Computed values

r2SCAN meta-GGA run on BaAg2SnSe4 [I-42m] (remark: doubtful: the gap is so narrow that the bands may be crossed or inverted) finished: calculated smallest direct gap = 0.968 eV
r2SCAN meta-GGA run on Pb₂ZnS₂Se [No. 36], -1.5% biaxial (001) strain at constant perpendicular cell length finished: calculated band gap = 1.12 eV
MACE-MPA-0 (machine-learned potential) run on ordered Sr₀.₈Ba₀.₂O [No. 87] finished: elastic constant C44 = 48.25 GPa, Poisson's ratio (Hill average) = 0.242, longitudinal speed of sound in a polycrystal = 5.398 km/s, transverse speed of sound in a polycrystal = 3.150 km/s, elastic Debye temperature = 393.9 K
MACE-MPA-0 (machine-learned potential) run on FePtPdCu [F-43m] finished: energy of formation = -0.14 eV/atom
PET-OMat-S (machine-learned potential) run on W2MnPtNi2 [P4mm], -1.6% biaxial strain in the (100) plane finished: energy relative to the unstrained cell = 9.806 meV/atom, mean in-plane stress, positive in tension = -7.440 GPa
r2SCAN+SOC run on Nb₂NiBi [No. 11], under biaxial strain of +1% in the (010) plane finished: calculated band gap = 0.00 eV
MACE-MPA-0+D3(BJ) (machine-learned potential) run on GaAs₅Se₆Te₃ [No. 156], under biaxial strain of +1.5% in the (0001) plane finished: volume = 24.1 Å³/atom
TASK run on Li₂NaTa₃O₉ [No. 164] finished: hole mass (harmonic mean over directions) = 1.647 m_e
HSE06 hybrid DFT run on Fe5Co2Sn [I4/mmm] finished: calculated band gap = 0.00 eV
r2SCAN meta-GGA run on AgCa₂GaS₄ [No. 31] finished: energy of formation = -1.39 eV/atom
revTPSS run on L12 Fe₃Ga finished: volume = 11.7 Å³/atom; vs lab value: volume 12.45 Å³/atom (diffraction)
r2SCAN meta-GGA run on Zr4C2NO [P2/m] finished: density = 6.900 g/cm³, mean distance to the nearest neighbour = 2.299 Å